DFT results

formula & space group & case & experimental value & theory & remark & result \\
\hline
copper zinc tungsten oxide (CuZnW2O8) & P-1, No. 2 & - & - & derived from displacements and Berry phases for the dielectric response (r²SCAN) & - & lowest polar phonon frequency 116 cm^-1 \\
gamma-Cu3SbS3 & - & - & - & r²SCAN+rVV10 & without LO-TO splitting & highest-frequency Γ mode without LO–TO splitting 351 cm^-1 \\
barium terbium antimonide (BaTbSb) & I4/mmm, No. 139 & - & - & r²SCAN, with independent particles & - & Im(ñ) of the film at 193 nm 1.92; optical constant n of the film at a wavelength of 193 nm 1.19; thickness for OD 3 at 193 nm 58 nm \\
zirconium iron germanide (Zr2FeGe2) & C2/m, No. 12 & - & - & r²SCAN, from the optical spectrum & - & plasma frequency of the conduction electrons 2.01 eV \\
Tl3AsS3 & R3m, No. 160 & (10-11) surface plane & - & r²SCAN+rVV10 & - & specific surface energy 0.27 J/m2 \\
intermetallic LiAl & Pm-3m, No. 221 & - & - & r2SCAN meta-GGA & - & current spin polarisation (positive for majority spin) 0.00 %; lowest intraband plasma frequency over all polarization directions 7.66 eV; maximum plasma frequency over all directions 7.66 eV; product of bulk resistivity and electron mean free path 10.4 10⁻¹⁶ Ω m²; product of bulk resistivity and mean free path along the most favourable axis 10.4 10⁻¹⁶ Ω m²; ρλ along the worst axis 10.4 10⁻¹⁶ Ω m² \\
barium bismuth oxide (BaBi2O6) & P-31m, No. 162 & bands: hse06, direction: fastest, kelvin: 300, field: 100, length: 50, deformation: 0.5 & - & ensemble Monte Carlo (on r²SCAN's valleys corrected by HSE06, with an input set by hand) & with an input chosen by hand & peak electron drift velocity 1.67 10⁷ cm/s; applied field needed to bring electrons to 90% of their highest drift velocity 380 kV/cm; drift velocity of electrons in an electric field of 100 kV/cm 0.67 10⁷ cm/s; average electron energy at 100 kV/cm 0.052 eV; electron v_avg from x = 0 to 50 nm under an applied field of 100 kV/cm 0.64 10⁷ cm/s; Monte Carlo electron mobility along the field 84 cm2/V·s \\
YHfNi & Cmcm & - & - & r²SCAN+rVV10 & - & bulk modulus K 84 GPa \\
silver magnesium gallium selenide (AgMgGaSe3) & Cc, No. 9 & - & - & r²SCAN+rVV10 & - & calculated E_gap 1.29 eV \\
intermetallic RuGa12 & Im-3m, No. 229 & - & - & isotropic Eliashberg theory in r²SCAN & - & r2SCAN-based isotropic Migdal–Eliashberg critical temperature corrected for spin-orbit interaction where applicable 0.4 K \\
yttrium gallium oxide (Y4Ga2O) & P2_1/m, No. 11 & (120) surface plane & - & r2SCAN meta-GGA & - & vacuum work function 3.42 eV \\
ZrCuSiAs-type LaMnAsO & - & - & band gap 1.1 eV (ZrCuSiAs type, approximate value) & HSE06 hybrid DFT & - & calculated E_gap 1.74 eV \\
BaDy2CoO5 & Immm & - & volume 13.93 Å³/atom (diffraction) & r²SCAN+U & - & volume per atom 13.8 Å³ per atom \\
lutetium bismuth oxide (LuBiO3) & R3c, No. 161 & - & - & r²SCANh & - & optical permittivity ε_opt 4.63; lowest optical phonon frequency at Γ 73 cm^-1; maximum phonon frequency ω_max at Γ (with NAC) 648 cm^-1 \\
intermetallic Hf3TaRu4 & P4/mmm, No. 123 & - & - & r2SCAN meta-GGA & - & heat of formation -0.73 eV/atom \\
thallium vanadium chloride (TlV2Cl8) & P-1, No. 2 & - & - & r2SCAN meta-GGA & - & heat of formation -1.46 eV/atom \\
lutetium uranium oxide (Lu2UO6) & P2/c, No. 13 & temperature: 900, bands: hse06, carriers: electrons, doping: 19 & - & phonons at Γ and the response to a field (r²SCAN) & - & DC dielectric constant specified in the AMSET settings 24.8; effective POP energy 64 meV \\
bismuth cadmium selenide (Bi4CdSe7) & C2/m, No. 12 & - & - & r²SCAN+rVV10 & - & magnetization M 0.00 μ_B/atom \\
intermetallic Ta4NiGa & P4/mcc, No. 124 & - & - & r2SCAN meta-GGA & - & calculated density 14.60 g/cc; decomposition energy ΔE_d (compound minus competing phases) -6 meV/atom; cohesive energy (E_coh) 6.84 eV/atom; density of states at the Fermi level 0.50 per eV per atom \\
ScZr2Bi & P42/mmc & - & - & r2SCAN meta-GGA & - & heat of formation -0.29 eV/atom \\
Al2SiTe & Pna21 & - & - & r2SCAN meta-GGA & - & heat of formation -0.19 eV/atom \\
Pb2MgTeO6 & Fm-3m & - & - & HSE06 hybrid DFT & - & calculated lowest direct bandgap 4.22 eV \\
intermetallic Mn2Ga5 & P4/mbm, No. 127 & - & - & r²SCAN, from the optical spectrum & - & plasma frequency of the conduction electrons 3.56 eV \\
Hf4ZrN6 & C2/m & (131) surface & - & r2SCAN meta-GGA & - & specific surface energy 1.42 J/m2 \\